When YI3 (space group No. 148) is calculated with DFT-HSE06, the computed E_g (direct) is 3.92 eV, the computed band-gap energy (incl. SOC) is 3.32 eV and the computed spin-orbit-corrected direct band-gap energy is 3.71 eV.
We ran r²SCAN+U on NiWO4 (space group No. 14) and found that its computed E_g (direct) is 1.34 eV and its computed band-gap energy (incl. SOC) is 1.29 eV. Measurements on NiWO4 (P2/c) find a smallest direct gap of 3.0 eV (nanostructure, UV-Vis-NIR absorbance). Measurements on NiWO4 (wolframite, P2/c) find a band gap of 2.97 eV.